Simulation summary

Crystal	Symmetry	System	Method	Compression modulus [GPa]	observed
akimotoite (magnesium metasilicate)	-	-	HSEsol	220	bulk modulus 212 GPa (ilmenite, 300 K)
rutile-type nickel fluoride	-	-	DFT-PBEsol	125	bulk modulus 119.75 GPa (298 K, isothermal)
calcite-type iron carbonate	-	-	AM05, Reuss's bound, as under hydrostatic pressure	111	bulk modulus 117 GPa (siderite, 300 K)
orthorhombic CaPtO3	Cmcm	-	HSE06+D3	185	-
tetragonal diiron arsenide (Fe2As)	P4/nmm	-	rev-vdW-DF2, Reuss's bound, as under hydrostatic pressure	148	bulk modulus 168.6 GPa (high-pressure synchrotron X-ray diffraction)
rock-salt zirconium carbide	Fm-3m	-	BEEF-vdW	222	bulk modulus 220 GPa (single crystal, 298 K)
cubic magnesium stannide	-	-	DFT-HSE06	46	bulk modulus 41.3 GPa (Voigt average from measured stiffnesses)
rock-salt TiC	Fm-3m	-	DFT-HSE06	277	bulk modulus 242 GPa (NaCl structure, from elastic constants)
bcc iron	-	-	revPBE	180	bulk modulus 160 GPa (bcc)
tetragonal terbium tetraboride (TbB4)	P4/mbm	-	B3LYP	180	bulk modulus 176.1 GPa (powder, 295 K, diamond-cell XRD to 10 GPa)
hafnium tin carbide MAX phase	P63/mmc	-	r2SCAN, Reuss's bound at 300 K	142	bulk modulus 169 GPa (211 MAX phase, hexagonal, powder, 300 K, high-pressure energy-dispersive XRD in DAC)
AlTi4N3 MAX phase	-	-	revPBE	190	bulk modulus 216 GPa (powder, synchrotron X-ray diffraction in a diamond anvil cell to 55 GPa)
monoclinic zinc tungstate (ZnWO4)	P2/c	-	optB88-vdW	149	bulk modulus 153 GPa (ultrasonic velocities)
CdSb-type zinc monoantimonide	-	-	RPBE	41	bulk modulus 54.8 GPa (roughly, at 300 K, from ultrasonic elastic constants)
Ca(OH)2	P-3m1	-	BEEF-vdW	24	bulk modulus 32.2 GPa (single crystal, Brillouin scattering)
Be2C	Fm-3m	-	BEEF-vdW	209	-
h-lutetium manganite	P63cm	-	BEEF-vdW	152	-
bismuthinite (bismuth sulfide)	Pnma	-	r2SCAN+D4, under hydrostatic pressure	31	bulk modulus 36.6 GPa
tetragonal terbium vanadate (TbVO4)	I41/amd	on the r2SCAN structure	RPA	141	bulk modulus 122 GPa (zircon, powder, 300 K, high-pressure synchrotron XRD)
hcp cadmium	-	-	DFT-PBEsol	58	bulk modulus 49.03 GPa (298 K)
cubic barium titanate	-	-	B3LYP	174	bulk modulus 200 GPa (cubic perovskite)
cubic Mg3Al2Si3O12	Ia-3d	-	BLYP	143	bulk modulus 177 GPa (298 K, adiabatic)
scheelite-type zirconium germanate	-	-	HSE06+D3	242	bulk modulus 238 GPa
CoF2	P42/mnm	-	r2SCAN+U, Reuss's bound at 300 K	109	bulk modulus 110.41 GPa (rutile, 298 K, adiabatic, Hill average from single-crystal elastic constants, ultrasonic pulse)